Mg3Hg4STe6 (#160) / MACE-MPA-0 (machine-learned potential) / volume per atom: 34.5 A^3/atom
Zr6WSb2 (#189) / PET-OMat-S (machine-learned potential) / volume per atom: 22.2 A^3/atom
InSeCl7 (#1), under an applied pressure of 2 GPa / rev-vdW-DF2 / volume per atom: 25.2 A^3/atom
Na2InH5 (#123) / PET-OMAD-S (machine-learned potential) / volume per atom: 14.4 A^3/atom
ordered Hg0.375Zn0.625S0.625Se0.375 (#156), biaxial ε∥ = -0.5%, (0001) plane / DFT-PBEsol / volume per atom: 22.5 A^3/atom
MgPb3S4 (#12), biaxial ε∥ = +1%, (001) plane / PET-OMat-S (machine-learned potential) / volume per atom: 25.2 A^3/atom
BaCu2O2 (#141) / rigid-ion Morse (force field) (remark: doubtful: it relaxed to a cell whose proportions differ from the given one's by over 8%) / volume per atom: 16.1 A^3/atom; vs experiment: volume 16.48 Å³/atom (diffraction)
Ni3In (#221), AFM, alternating (111) planes / DFT (r2SCAN) (remark: doubtful: the run may have ended in a false, metastable or unconverged electronic or spin state) / volume per atom: 12.7 A^3/atom
C6H10Cl4N4Ni (#2) / rVV10 / volume per atom: 12.0 A^3/atom
Bi2In2Se3Te3 (R3m) / r²SCAN+rVV10 / volume per atom: 30.2 A^3/atom
NiSbSe4 (#12), under an applied pressure of 2 GPa / rVV10 / volume per atom: 22.4 A^3/atom
Sn2Ge (#225) / DFT-PBEsol / volume per atom: 26.9 A^3/atom
AgPAsN (#24) / PET-OMat-S (machine-learned potential) / volume per atom: 17.2 A^3/atom
Ga2B3N5 (#8), biaxial ε∥ = -0.75%, (010) plane / PET-MAD-S 1.6 (machine-learned potential) / volume per atom: 7.7 A^3/atom
Lu3ScSb4 (#221), uniaxial strain ε = +1.5% along [111] / DFT-PBEsol / volume per atom: 26.5 A^3/atom
SnS (#129) / r²SCAN+rVV10 / volume per atom: 25.3 A^3/atom; vs experiment: SnS (Pnma): volume 24.19 Å³/atom (diffraction)